Calculations on B3P2N [Cmc21] with DFT-PBEsol yield an average distance from P to its 4 nearest neighbors of 1.961 Å.
Calculations on an alpha-Al2O3(0001) slab [R-3c, #167] (8.8 Å thick film) with DFT-PBE yield an electron affinity χ of 1.84 eV. Experiment gives Al2O3 (phase not stated) an electron affinity of 1 eV.
Calculations on a Pb atom occupying an Ag lattice site (next to 4 Br and 2 Cl) in ordered AgBr0.75Cl0.25 [Pm-3m, #221] (1 of 16 replaced) with AM05 (remark: doubtful: it includes the strain energy of another functional's geometry) yield a substitutional energy of 0.09 eV.
Calculations on a nanosheet of GaSe [P-6m2, #187] (2L) with GLLB-SC yield a theoretical E_g^dir of 2.486 eV. In the lab, bulk GaSe (2H epsilon layered hexagonal, P-6m2) shows a smallest direct gap of 2.02 eV (300 K, optical absorption).